ordered W0.75Mo0.25Se2 (P-6m2, no. 187), +1.5% strain applied along the [1-100] axis / GFN1-xTB (tight binding) / strain energy per atom 2.087 meV/atom / applied uniaxial stress (σ > 0 for tension) 2.300 GPa
ordered AgGa0.5Al0.5O2 (P-6m2, no. 187) / MACE-MPA-0 (machine-learned potential) / lowest optical phonon frequency at Γ (imaginary shown as negative) 28.34 cm⁻¹
ordered Sn0.5Ge0.5N (Ima2, no. 46), +1% (001) biaxial strain, out-of-plane dimension fixed / PBE0@PBE (remark: doubtful: the step to a band edge, which was taken from another method's bands, may not hold here) / computed VBM–CBM gap 2.21 eV
rhombohedral KAsF6 (R-3, no. 148), -3% strain applied along the [11-20] axis / HSE06@PBE / computed VBM–CBM gap 7.28 eV
TiPtSi4 (Amm2) / r²SCAN (remark: doubtful: it includes the strain energy of another functional's geometry) / E_form -0.14 eV atom⁻¹
2H delafossite CuInO2, +3% strain applied along the [0001] axis / HSE06 / computed direct gap Eg,dir 2.469 eV
K2PdC2 (P-3m1), +2.4% uniaxial strain along [0001], other dimensions held / rSCAN / strain energy per atom 9.137 meV/atom / applied uniaxial stress (σ > 0 for tension) 5.456 GPa
Na4Cd2CS2 (P4/mmm, no. 123) / PBE (remark: doubtful: the cell is unstable against strain in DFT) / elastic stiffness coefficient c11 62.30 GPa / elastic stiffness coefficient c12 41.44 GPa / elastic stiffness coefficient c13 10.01 GPa / elastic stiffness coefficient c33 39.41 GPa / elastic stiffness coefficient c44 11.07 GPa
FeSi-type RuSi (P213) / LDA / lowest optical phonon frequency at Γ (imaginary shown as negative) 164.0 cm⁻¹
PrBi2O4I (P4/mmm, no. 123), under 12 GPa / PBE+U / magnetic moment per atom 0.25 μB/atom
In4P2NSb (Cm, no. 8) / r²SCAN / density 5.524 g/cm3 / average nearest-neighbor distance ⟨dNN⟩ 2.408 angstrom / a-axis length 13.61 angstrom / b-axis length 4.113 angstrom / lattice parameter c 7.182 angstrom / angle β between the conventional lattice vectors a and c 100.6 °
ScInAlN3 (Cm, no. 8), Cm-type order, 29% pairs of dissimilar atoms / r2SCAN+rVV10 / hole effective mass (harmonic mean over directions) 0.672 m_e
Ti3Nb2Al3 (P63/mcm), +0.75% biaxial strain in the (10-10) plane / PET-MAD-S 1.6 (machine-learned potential) / V/N 17.6 A^3/atom
MnTiO3 (Imma, no. 74) / PBEsol+U (remark: not the ground state; doubtful) / hole effective mass (harmonic mean over directions) 3.863 m_e
AuCu4In3 (P-6m2) / PET-OMat-S (machine-learned potential) / E_form 0.17 eV atom⁻¹
rhombohedral BaTiO3 / PBEsol / V/N 12.8 A^3/atom [expt.: volume = 12.84 Å³/atom (diffraction)]
WS2 (P63/mmc, no. 194), biaxially strained by -1.2% in the (0001) plane / MACE-MPA-0+D3(BJ) (machine-learned potential) / V/N 17.6 A^3/atom [expt.: unstrained WS2 (P63/mmc): volume = 17.68 Å³/atom (diffraction)]
Hf2ZrCN2 (P-3m1, no. 164) / PBEsol / E_form -1.70 eV atom⁻¹
Cd3Se2Te (Cmc21, no. 36), -3.6% strain along the [100] axis, no transverse cell relaxation / HSE06@PBE / computed VBM–CBM gap 1.44 eV
GeSiO4 (C2), at 12 GPa / GW (G0W0@PBEsol) / computed direct gap Eg,dir 7.099 eV
RuAl2 (I4/mmm) / PBEsol (remark: without LO-TO splitting) / maximum zone-center phonon frequency (no LO-TO splitting) 448 cm⁻¹
ordered InP0.4As0.2Sb0.4 (Cm, no. 8) / r2SCAN+D3(BJ) (remark: doubtful: it includes the strain energy of another functional's geometry) / E_form -0.27 eV atom⁻¹
HfWC2 (R-3m, no. 166), +2% strain along the [1-100] axis, no transverse cell relaxation / PBE / average DOS within approximately ±0.2 eV of the Fermi level 0.292 states/eV per atom / ⟨vF⟩ 5.887 10⁵ m/s / strain energy per atom 7.705 meV/atom / applied uniaxial stress (σ > 0 for tension) 10.72 GPa
In3Ga3As5Sb (Pm, no. 6) / SevenNet-0 (machine-learned potential) / θD from elastic constants 209.6 K